Simulation summary

- Ge<sub>2</sub>In<sub>2</sub>O<sub>5</sub> [P-3m1]: r²SCAN+rVV10 volume 13 Å³ per atom
- barium titanium tin oxide (Ba<sub>2</sub>TiSnO<sub>6</sub>) [P4/mmm], biaxially strained by +0.8% in the (001) plane: r²SCAN volume 14 Å³ per atom
- ordered NiGe<sub>0.5</sub>Si<sub>0.5</sub> [Pmc2<sub>1</sub>], biaxially strained by +1.5% in the (001) plane: PET-MAD-S 1.6 (machine-learned potential) volume 13 Å³ per atom
- NaAu2 [Fd-3m], at 5 GPa: GGA-PBEsol volume 19 Å³ per atom [experiment: NaAu2 (Fd-3m) at ambient pressure: volume = 20.16 Å³/atom (diffraction)]
- TiSiC<sub>2</sub> [P6<sub>3</sub>mc]: PET-OMAD-S (machine-learned potential) volume 12 Å³ per atom
- Sn4S3Se4Te [P3m1], -3% uniaxial strain along [0001]: rev-vdW-DF2 volume 25 Å³ per atom
- Pt2Ni6GeSi7 [Pm]: PET-OMAD-S (machine-learned potential) volume 13 Å³ per atom
- rhenium molybdenum oxide (ReMoO<sub>6</sub>) [P4/mmm]: PET-OMat-S (machine-learned potential) volume 14 Å³ per atom
- rock-salt magnesium telluride: r²SCAN volume 26 Å³ per atom [experiment: MgTe (P63mc): volume = 32.42 Å³/atom (diffraction)]
- cuprite cuprous oxide: GGA-PBE volume 13 Å³ per atom [experiment: volume = 12.96 Å³/atom (diffraction)]
- Pb<sub>3</sub>Si<sub>3</sub>N<sub>8</sub> [Pm]: PET-MAD-S 1.6 (machine-learned potential) volume 14 Å³ per atom
- barium ruthenium niobium oxide (Ba<sub>2</sub>RuNbO<sub>6</sub>) [P4/mmm]: MACE-MPA-0 (machine-learned potential) volume 14 Å³ per atom
- barium tantalum tin oxide (Ba<sub>2</sub>TaSnO<sub>6</sub>) [P4/mmm]: MACE-MPA-0 (machine-learned potential) volume 15 Å³ per atom
- In3GaTe2Se2 [P3m1]: LDA volume 30 Å³ per atom
- barium strontium tungsten oxide (Ba<sub>2</sub>SrWO<sub>6</sub>) [R-3], +1% uniaxial deformation along [0001]: MACE-MPA-0 (machine-learned potential) volume 17 Å³ per atom
- HfSi<sub>3</sub>O<sub>8</sub> [P3m1]: GGA-PBEsol volume 20 Å³ per atom